DFT results

## A15 Mo3Ge
PET-OMAD-S (machine-learned potential) results
volume: 14.8 Å³/atom

## In2AlP3 (I-4m2)
PBE results
volume: 24.4 Å³/atom

## Li3AgCl4 (Pm-3m)
optB88-vdW results
volume: 19.1 Å³/atom

## Zr2Ni (I4/mcm), +2.4% uniaxial strain along [100]
r²SCAN results
volume: 18.4 Å³/atom
experimental value: unstrained Zr2Ni (I4/mcm): volume 18.32 Å³/atom (diffraction)

## CdSe (Fm-3m)
PET-MAD-S 1.6 (machine-learned potential) results
volume: 22.9 Å³/atom
experimental value: CdSe (P63mc): volume 28.05 Å³/atom (diffraction)

## LaMg2 (Fd-3m)
SCAN results
volume: 27.9 Å³/atom
experimental value: volume 28.49 Å³/atom (295 K, diffraction)

## TaTiMo2 (P2/m)
EAM (force field) results
volume: 16.6 Å³/atom

## gamma-TiCu, +1% biaxial strain in the (001) plane
PET-OMat-S (machine-learned potential) results
volume: 14.5 Å³/atom
experimental value: unstrained TiCu (P4/nmm): volume 14.22 Å³/atom (diffraction)

## B1 ZnS
PBE+D3(BJ) results
volume: 16.0 Å³/atom
experimental value: ZnS (10-layer polytype, P63mc): volume 19.76 Å³/atom (diffraction)

## ordered Sr0.5Ca0.5S (P4/mmm)
PBE results
volume: 25.9 Å³/atom

## CuAl3 (I4/mmm)
PBEsol results
volume: 14.7 Å³/atom

## O3-NaRhO2 (R-3m)
PBEsol results
volume: 10.7 Å³/atom
experimental value: volume 10.75 Å³/atom (diffraction)

## ScInYN3 (P3m1)
PET-OMAD-S (machine-learned potential) results
volume: 12.6 Å³/atom

## B1 NaBr
TPSS results
volume: 27.4 Å³/atom
experimental value: volume 26.65 Å³/atom (305 K, diffraction)

## WMoRhAl5 (P4/mmm)
r²SCAN results
volume: 14.8 Å³/atom

## diamond (C), -1.6% biaxial strain in the (001) plane
PET-OMat-S (machine-learned potential) results
volume: 5.5 Å³/atom
experimental value: unstrained C (Fd-3m): volume 5.67 Å³/atom (323 K, diffraction)

## ordered Sn0.5Si0.5O2 (I41md)
SCAN results
volume: 9.9 Å³/atom

## Ag2CuRu (P3m1)
PBEsol results
volume: 14.5 Å³/atom

## delta-AuSn (P63/mmc), at 4 GPa
PBEsol results
volume: 21.6 Å³/atom
experimental value: AuSn (P63/mmc) at ambient pressure: volume 22.35 Å³/atom (diffraction)

## L12 Pd3Ti (Pm-3m)
PBEsol results
volume: 14.4 Å³/atom
experimental value: volume 13.94 Å³/atom (diffraction)

## Li2ZrN2 (P-3m1), +2% uniaxial strain along [11-20]
PBEsol results
volume: 10.1 Å³/atom

## D022 TiAl3
PBE results
volume: 15.9 Å³/atom

## φ-AgIn2 (I4/mcm), +0.5% biaxial strain in the (001) plane
PET-MAD-S 1.6 (machine-learned potential) results
volume: 22.6 Å³/atom
experimental value: unstrained AgIn2 (I4/mcm): volume 22.17 Å³/atom (diffraction)

## CrB-type NbB (Cmcm)
RPBE results
volume: 11.6 Å³/atom
experimental value: volume 11.39 Å³/atom (diffraction)